First-principles data

## 10H-SiC (space group P3m1)
SevenNet-l3i5 (machine-learned potential) results
V/N: 10.5 Å3/atom
expt.: volume = 10.34 Å³/atom (diffraction)

## YTaO4 (space group I-4m2)
PBE results
remark: doubtful: it includes the strain energy of another functional's geometry
enthalpy of formation: -3.20 eV per atom
expt.: YTaO4 (M' monoclinic, P2/c): formation enthalpy = -2067 kJ/mol, or -3.571 eV/atom (powder, 298 K, oxide melt solution calorimetry with literature oxide enthalpies)

## Mo2S3Se, sheet, -2.4% biaxial strain in its plane
HSE06@PBE results
calculated min. direct gap: 2.223 eV

## mercury zinc sulfide (HgZn2S3) (space group P3m1), biaxially strained by +1% in the (0001) plane, cell otherwise fixed
PET-MAD-S 1.6 (machine-learned potential) results
E_strain: 1.980 meV atom⁻¹
direction-averaged in-plane stress σip (positive for tension): 1.423 GPa

## barium tantalum titanium oxide (Ba3TaTi2O9) (space group Cmmm), uniaxially strained by +0.5% along [001]
PBEsol results
density of states N(E) averaged over approximately EF ± 0.4 eV: 0.190 states/eV per atom
E_strain: 0.281 meV atom⁻¹
axial stress under uniaxial loading (tensile positive): 1.403 GPa

## Pt3PdGeSi3 (space group Pm), (010) plane strained biaxially by +1%
SCAN results
density of states N(E) averaged over approximately EF ± 0.2 eV: 0.235 states/eV per atom
E_strain: 2.388 meV atom⁻¹
direction-averaged in-plane stress σip (positive for tension): 2.439 GPa

## manganese indium aluminum carbide (Mn4InAlC2) (space group P-6m2)
r²SCAN results
density of states N(E) averaged over approximately EF ± 0.2 eV: 0.417 states/eV per atom
DOS spin polarization near EF: -59.08 %
maximum site-projected spin moment: 2.701 μ_B

## gallium aluminum nitride (GaAlN2) (space group P3m1)
LDA results
relative energy E_rel (reference: R3m structure): -11.28 meV atom⁻¹

## rubidium copper iron fluoride (Rb4Cu3FeF12) (space group Amm2)
PBE+U results
V/N: 15.2 Å3/atom

## trigonal Cs3Sb2Cl9 (space group P321), 8 GPa
LAK results
me*: 0.39 m0

## Fe2TeSe (space group P4mm)
rVV10 results
remark: not the ground state
crystal density: 6.431 g/cm^3
mean nearest-neighbour distance: 2.372 Å
a-axis lattice constant: 3.748 Å
lattice constant c: 5.850 Å
average of the 4 shortest interatomic distances from the Te site: 2.507 Å

## B2 FeAl
WC results
V/N: 11.5 Å3/atom
expt.: volume = 12.32 Å³/atom (diffraction)

## hafnium titanium vanadium oxide (Hf2TiVO8) (space group Pm), (010) plane strained biaxially by +2.25%
PBEsol results
V/N: 18.8 Å3/atom

## yttrium nickel aluminum sulfide (Y3NiAlS7) (space group P63), alternating spin-up and spin-down (0001) planes
LDA results
net magnetization: 0.00 μB per atom

## CdZn3SSe3 (space group R3m)
PBEsol results
remark: doubtful
⟨ε∞⟩: 7.280
mean long-wavelength refractive index: 2.698

## Cu3Au-type HfRh3
LAK results
V/N: 15.7 Å3/atom
expt.: volume = 14.96 Å³/atom (diffraction)

## In3PAsSb (space group Imm2)
MACE-MPA-0 (machine-learned potential) results
G_VRH: 20.50 GPa
E_Hill: 54.29 GPa
VRH Poisson's ratio: 0.324
Vickers hardness predicted by an empirical model: 3.096 GPa
longitudinal sound velocity vl (polycrystalline): 3.904 km/s
polycrystalline shear wave velocity: 1.992 km/s

## zirconium niobium carbide (ZrNb5C6) (space group C2/m)
PW91 results
enthalpy of formation: -0.70 eV per atom

## Hg2Cd2S3Se (space group P3m1)
PBEsol results
crystal density: 6.394 g/cm^3
mean nearest-neighbour distance: 2.552 Å
a-axis lattice constant: 4.189 Å
lattice constant c: 13.69 Å
average of the 4 shortest interatomic distances from the Cd site: 2.554 Å

## cesium manganese iodide (CsMnI3) (space group P63/mmc), (0001) plane strained biaxially by +3%
MACE-MPA-0 (machine-learned potential) results
E_strain: 5.936 meV atom⁻¹
direction-averaged in-plane stress σip (positive for tension): 0.697 GPa

## molybdenum zirconium nitride (MoZr2N3) (space group P-3m1)
AM05 results
density of states N(E) averaged over approximately EF ± 0.2 eV: 0.516 states/eV per atom

## Sn2GeS3 (space group P-3m1)
PBE results
elastic stiffness c44: 50.94 GPa
VRH Poisson's ratio: 0.234
longitudinal sound velocity vl (polycrystalline): 4.686 km/s
polycrystalline shear wave velocity: 2.762 km/s
Debye temperature from elastic constants: 317.8 K

## 1T-PtTe2
MACE-MPA-0 (machine-learned potential) results
remark: without LO-TO splitting
highest Γ-point phonon frequency: 160 cm^-1

## lutetium tantalum oxide (LuTaO4) (space group P-4m2)
PBE results
lowest optical-branch frequency at the BZ center (negative for an imaginary mode): -159.6 cm^-1